Simulation summary

GGA-PBEsol run on Fe3GaN (Pm-3m) finished: formation energy = -0.29 eV/atom
TM run on AlBN2 (R3m) finished: volume = 8.2 Å³/atom
HSE06 hybrid DFT run on InGaPAs (Pm) finished: theoretical smallest direct gap = 1.118 eV
GGA-PBEsol run on BaMg2AgAl (I4mm) finished: density of states within about 0.2 eV of the Fermi level = 0.803 states/eV per atom, shear modulus (Hill average) = 9.73 GPa, Young's modulus (Hill average) = 26.99 GPa, elastic constant C11 = 61.93 GPa, elastic constant C12 = 20.59 GPa, elastic constant C13 = 37.87 GPa
evGW0@PBEsol run on InAlP2 (P-4m2) finished: theoretical smallest direct gap = 2.443 eV; vs experiment: In0.5Al0.5P (zincblende random alloy, F-43m): smallest direct gap = 2.6 eV (film, low-temperature optical absorption)
r2SCAN+D3(BJ) run on Hf2Se3Te (Cm), at a pressure of 8 GPa finished: longest distance from Se to its first shell of neighbours = 2.634 Å, change in volume = -15.10 %
r2SCAN meta-GGA run on Mg3ZnS4 (I-42m) (remark: without LO-TO splitting) finished: highest zone-center phonon frequency = 354 cm-1
DFT-LDA run on AgCdSeF (P4/nmm) (remark: doubtful: it includes the strain energy of another functional's geometry) finished: formation energy = -0.89 eV/atom
r2SCAN meta-GGA run on RbMgBiBr6 (P312), on the lattice of CsMgBiBr6 (remark: without LO-TO splitting) finished: highest zone-center phonon frequency = 229 cm-1
WC run on HfZrSn (I4mm), on the lattice of HfNbSn finished: theoretical band gap = 0.00 eV
r2SCAN meta-GGA run on Ca4Au4As3P (Fmm2) finished: formation energy = -0.96 eV/atom
r2SCAN+SOC run on BaZn2InSn (I-4m2) finished: volume = 25.2 Å³/atom